Calculations on La2GeI2 [P-3m1] with rev-vdW-DF2 yield a magnetization M of 0.00 Bohr magnetons per atom. Calculations on AlEuH5 [P21] with r²SCAN yield a heat of formation of -0.40 eV atom⁻¹. With r²SCAN+rVV10, we obtain for Sn2Hf5S12 [C2/m] a volume per atom of 23.5 A^3/atom. Calculations on PtSi2O6 [C2/m] with r²SCAN+rVV10 yield a volume per atom of 12.3 A^3/atom. With HSE, we obtain for Ag2KSbS4 [I-42m] a calculated smallest valence-to-conduction band separation at the same k-point of 2.27 eV. Calculations on ReMo2W2C5 [P-6m2] with GGA-PBE yield a heat of formation of -0.08 eV atom⁻¹. Calculations on LiCuVF7 [C2] (element: Li) with r²SCAN+U yield a calculated band gap after complete Li removal of 0.91 eV. Calculations on NiSc5Si3 [P63/mcm] with GGA-PBE yield a calculated band-gap energy of 0.00 eV. With r²SCAN+U, we obtain for CrMn4LiO6 [C2] a heat of formation of -2.08 eV atom⁻¹. With r²SCAN+U, we obtain for NaMnF3 [Fdd2] a volume per atom of 14.3 A^3/atom. In experiments on NaMnF3 (Pnma), the volume is 12.76 Å³/atom (diffraction). Calculations on NiYLi3Si2 [P4/nmm] with GGA-PBE yield a density ρ of 3.08 g/cm^3, a ΔE vs. competing phases of 56 meV per atom, an energy of cohesion of 3.74 eV atom⁻¹ and a DOS(E_F) of 0.46 per eV per atom. Calculations on Ga2Rh2Sr [I4/mmm] with r²SCAN yield a density ρ of 7.47 g/cm^3, a ΔE vs. competing phases of -56 meV per atom, an energy of cohesion of 4.43 eV atom⁻¹ and a DOS(E_F) of 0.25 per eV per atom.